DFT results

zinc-blende SeZn, at the r²SCAN equilibrium geometry / HISS / computed min. direct gap 2.86 eV [lab value: band gap = 2.58 eV (298 K)]
Ba4Ga4Se12Sn in P-421c / revPBE / computed min. direct gap 1.36 eV [lab value: band gap = 2.16 eV (tetragonal)]
AgAlTe2 in I-42d, on the r2SCAN+rVV10 structure / r2SCAN0 / computed min. direct gap 3.06 eV [lab value: band gap = 2.3 eV]
zinc-blende AlP in F-43m / DFT-HSE06 / computed min. direct gap 4.15 eV [lab value: smallest direct gap = 3.62 eV (zincblende, 300 K, excitonic gap, photoluminescence)]
chalcopyrite InLiTe2 / HSE06, corrected for spin-orbit coupling / computed min. direct gap 2.00 eV [lab value: band gap = 1.5 eV (tetragonal, direct)]
La2S3 in Pnma / vdW-DF-cx / computed min. direct gap 0.90 eV [lab value: La2S3 (γ, Th3P4-defect structure, I-43d): optical gap = 2.9 eV]
EuVO4 in I41/amd, on the r2SCAN structure / HISS / computed min. direct gap 4.94 eV
rutile O2Pb / HSE06+D3 / computed min. direct gap 0.49 eV
α-alane (AlH3) / optB86b-vdW / computed min. direct gap 2.56 eV [lab value: optical gap = 3.72 eV (powder, UV-vis diffuse reflectance absorption edge)]
ErFeO3 orthoferrite / DFT-HSE06 (remark: 4f levels left out) / computed min. direct gap 3.66 eV [lab value: ErFeO3 (Pnma): band gap = 2.1 eV (nanostructure)]
rock-salt ClLi, at the r²SCAN equilibrium geometry / HISS / computed min. direct gap 8.53 eV [lab value: band gap = 9.4 eV]
alpha-FeP4 in P21/c, on the r2SCAN structure / DD-r2SCANH / computed min. direct gap 1.72 eV [lab value: band gap = 0.32 eV (monoclinic, 300 K, thermal gap, twice the resistivity activation energy, resistivity vs temperature)]
Ba3Dy2P4S16 in Pbcn, at the r²SCAN equilibrium geometry / PBE0 (remark: 4f levels left out) / computed min. direct gap 4.14 eV
C6CrO6 in Pnma / r2SCAN0 / computed min. direct gap 5.78 eV
orthorhombic GeS2 in Fdd2 / revTPSS (remark: it relaxed far from the starting structure) / computed min. direct gap 2.66 eV
Bi6Cu3S10I in Pnma / HSE06, corrected for spin-orbit coupling / computed min. direct gap 1.08 eV
CaI2 in P-3m1 / r2SCANh / computed min. direct gap 5.46 eV
grossular (Al2Ca3O12Si3) / r2SCAN+D3 / computed min. direct gap 5.94 eV
xenotime HoO4P / BLYP (remark: 4f levels left out) / computed min. direct gap 5.83 eV
S4Tl3V in I-43m, lattice parameters and atomic positions from r2SCAN+rVV10 / LC-ωPBE / computed min. direct gap 7.31 eV [lab value: band gap = 1.76 eV (cubic, photoconductivity)]
CuRbSe3Zr in Cmcm / PBE0 / computed min. direct gap 1.68 eV [lab value: band gap = 0.95 eV (diffuse reflectance)]
zabuyelite (CLi2O3) in C2/c / r2SCAN+rVV10 / computed min. direct gap 5.91 eV [lab value: optical gap = 7.5 eV (roughly, between 7.1 and 7.6 eV by the onset's assumed shape, at 295 K, by reflection electron energy loss spectroscopy)]
spinel CdCr2S4 / r2SCAN0 / computed min. direct gap 3.19 eV
Ba3InS4Cl in I4/mcm, on the r2SCAN+rVV10 structure / G₀W₀@HSE06 / computed min. direct gap 4.87 eV